Compound & Symmetry & System & Method & Volume [Å³/atom] & experiment \\
\hline
MoCo$_{3}$SiGe$_{3}$ & No. 1 & pressurized to 2.5 GPa & PET-OMat-S (machine-learned potential) & 13.0 & - \\
NbRu$_{5}$Al$_{4}$ & No. 123 & - & r²SCAN & 13.8 & - \\
Rh4Ni3PtGe4 & P-43m & at 9 GPa & r2SCAN+SOC & 14.1 & - \\
Li$_{3}$VS$_{3}$Te & No. 160 & - & r²SCAN & 28.1 & - \\
CoPd$_{2}$NiSi$_{4}$ & No. 6 & - & PBEsol & 13.1 & - \\
BaAg2ZnPb & Imm2 & - & PET-MAD-S 1.6 (machine-learned potential) & 25.9 & - \\
ZrNbGa & No. 139 & +1% axial strain in the [110] direction & PBEsol & 18.5 & - \\
Al$_{4}$NSb$_{3}$ & No. 38 & pressurized to 4 GPa & PBEsol & 20.5 & - \\
SrAg$_{4}$Ge$_{3}$ & No. 123 & - & HSE06 & 20.9 & - \\
6H-zinc monosulfide & - & - & r²SCAN & 19.6 & ZnS (10-layer polytype, P63mc): volume 19.76 Å³/atom (diffraction) \\
TaCoTe$_{2}$ & No. 14 & pressurized to 1.5 GPa & rev-vdW-DF2 & 21.6 & TaCoTe2 (P21/c) at ambient pressure: volume 22.21 Å³/atom (298 K, diffraction) \\
InMnGaCl$_{6}$ & No. 149 & - & PBEsol & 26.6 & - \\
Ba2ScTaO6 & P4/mmm & -1.5% uniaxial strain along [001] & LDA & 13.4 & - \\
trilithium vanadate (Li$_{3}$VO$_{4}$) & No. 13 & -2% axial strain in the [010] direction & PBEsol & 8.2 & unstrained Li3VO4 (Pmn21): volume 10.65 Å³/atom (diffraction) \\
Pd$_{5}$NiGe$_{4}$ & No. 6 & +0.75% axial strain in the [100] direction & HSE12s & 15.3 & - \\
VSn$_{2}$TaTe$_{7}$Se & No. 6 & - & r2SCAN+rVV10 & 29.3 & - \\
Ru$_{3}$Cu & No. 25 & - & PBEsol & 13.0 & - \\
CuP$_{2}$CrSe$_{6}$ & No. 5 & - & r2SCAN+rVV10 & 22.2 & - \\
alpha-quartz germanium(IV) oxide & No. 152 & - & MS2 & 13.6 & volume 13.54 Å³/atom (298 K, diffraction) \\
InGa4AlN6 & P3 & -1.5% uniaxial strain along [0001] & GFN1-xTB (tight binding) & 13.3 & - \\
Pb$_{3}$S$_{2}$Te & No. 186 & - & r²SCAN & 37.5 & - \\
β-UCdO$_{4}$ & - & +0.8% axial strain in the [001] direction & SCAN & 14.2 & unstrained UCdO4 (Cmmm): volume 14.09 Å³/atom (diffraction) \\
Rb$_{2}$PdH$_{6}$ & No. 225 & under biaxial strain of +0.5% in the (001) plane & HSE06 & 17.7 & - \\
In3BN2P2 & P3m1 & at 3 GPa & r²SCAN & 16.6 & - \\